compound  space group  method  volume [Å³ per atom]  lab value
cubic lutetia  -  r2SCAN+rVV10  13.8  volume 14.04 Å³/atom (diffraction)
mercury(I) chloride (HgCl)  I4/mmm, tetragonal  PBE  31.5  volume 27.35 Å³/atom (diffraction)
D022 tantalum trialuminide  -  vdW-DF-cx  15.7  volume 15.75 Å³/atom (293 K, diffraction)
Ta2Rb3AsS11  Cc, monoclinic  B3LYP  30.3  volume 25.67 Å³/atom (100 K, diffraction)
neodymium phosphate (NdPO4)  P21/c, monoclinic  HSE06+D3  12.0  volume 12.14 Å³/atom (diffraction)
cubic nickel diselenide  -  rVV10  18.3  volume 17.67 Å³/atom (diffraction)
PdSe  P42/mbc  optB88-vdW  20.6  volume 19.50 Å³/atom (153 K, diffraction)
double perovskite strontium yttrium niobate  -  revPBE  14.6  volume 14.05 Å³/atom (293 K, diffraction)
defect chalcopyrite mercury gallium selenide  I-4, tetragonal  r2SCAN  26.1  -
Ag2Nb(S2)(P2S6)  Pnma  r2SCAN+D3  20.9  volume 20.92 Å³/atom (diffraction)
L21 InMnCu2  -  HSE06  15.5  volume 14.80 Å³/atom (diffraction)
AuRbI3  C2/m, monoclinic  HSE06+D3  38.3  volume 40.85 Å³/atom (295 K, diffraction)
Dy-211 (CuDy2BaO5)  -  HSEsol  13.2  volume 13.73 Å³/atom (diffraction)
barium chromate (BaCrO4)  Pnma, orthorhombic  r2SCAN+D4  15.2  volume 15.38 Å³/atom (diffraction)
NaSc(SeO3)2  Pnma  r2SCAN0  14.1  volume 14.24 Å³/atom (298 K, diffraction)
L10 RhTi  -  MS2  14.6  volume 14.60 Å³/atom (diffraction)